DFT results

According to r2SCAN+rVV10, FeAgSe2 [Pna2_1] has a V/N of 24 Å³ per atom.

At the DFT-PBE level, InHf3N [Pm-3m] shows a V/N of 18 Å³ per atom.

According to DFT-r2SCAN, Re2Ta [P6_3/mmc] has a V/N of 16 Å³ per atom.

According to DFT-r2SCAN, LiNaSi3O7 [C222_1] has a V/N of 12 Å³ per atom.

According to DFT-r2SCAN, GdAl4 [I4/mmm] has a V/N of 20 Å³ per atom.

According to DFT-r2SCAN, Fe2CuNaSe3S [P1] has a V/N of 24 Å³ per atom.

According to DFT-r2SCAN, MnLiAs [C2] has a V/N of 18 Å³ per atom. Measurements on MnLiAs (P4/nmm) find a volume of 18.72 Å³/atom (diffraction).

According to r2SCAN+rVV10, RbBr3 [R-3m] has a V/N of 33 Å³ per atom.

At the DFT-r2SCAN level, Al7Ni4Mg3Sc2 [Cm] shows a V/N of 16 Å³ per atom.

At the DFT-PBE level, ZrBr [C2/m] shows a V/N of 26 Å³ per atom. Experimentally, ZrBr (R-3m) has a volume of 24.86 Å³/atom (diffraction).

At the DFT-HSE06 level, Al2BiLaO6 [Imm2] shows a V/N of 11 Å³ per atom.

According to DFT-r2SCAN, TaHfB4 [Immm] has a V/N of 9 Å³ per atom.

According to DFT-r2SCAN, HgPtY [P-62m] has a V/N of 22 Å³ per atom.

According to DFT-r2SCAN, Cu2OsZr2Sc [P4/mmm] has a V/N of 17 Å³ per atom.

At the DFT-HSE06 level, Pb2CaF6 [P-3m1] shows a V/N of 16 Å³ per atom.

At the DFT-r2SCAN level, Ni6MoNb [Pmm2] shows a V/N of 12 Å³ per atom.

According to HSEsol, PdCa2N2 [Cmc2_1] has a V/N of 14 Å³ per atom.

At the DFT-r2SCAN level, WVN2 [P6_3/mmc] shows a V/N of 10 Å³ per atom.

At the DFT-r2SCAN level, FeU4Si3 [Pm] shows a V/N of 21 Å³ per atom.

According to DFT-r2SCAN, Pd3Eu [Pm-3m] has a V/N of 18 Å³ per atom.

According to r2SCAN+U, BiMnO5As [C2/c] has a V/N of 14 Å³ per atom.

According to DFT-HSE06, Sc2(SeO3)3 [P63/m] has a V/N of 17 Å³ per atom. When it is measured, the volume is 15.68 Å³/atom (diffraction).

At the DFT-r2SCAN level, Mn2VB3 [C2/c] shows a V/N of 9 Å³ per atom.

According to DFT-r2SCAN, Pt5Rh2B [P3m1] has a V/N of 14 Å³ per atom.

At the DFT-HSE06 level, IrZnLi4O6 [C2] shows a V/N of 9 Å³ per atom.

At the DFT-r2SCAN level, SnPd2K2 [Immm] shows a V/N of 27 Å³ per atom.

At the DFT-r2SCAN level, GdRbCs2Cl6 [Fm-3m] shows a V/N of 38 Å³ per atom.

At the optB86b-vdW level, BiHgO2Cl [P4/nmm] shows a V/N of 18 Å³ per atom.

According to r2SCAN+D4, GaAlTe2 [Cm] has a V/N of 31 Å³ per atom.

According to r2SCAN+rVV10, Ca2N [R-3m] has a V/N of 24 Å³ per atom. Experimentally, it has a volume of 24.02 Å³/atom (298 K, diffraction).

According to DFT-r2SCAN, V2W15P3 [Amm2] (no spin) has a V/N of 15 Å³ per atom.

According to DFT-r2SCAN, NaBiTi2O6 [Pmc21] has a V/N of 12 Å³ per atom.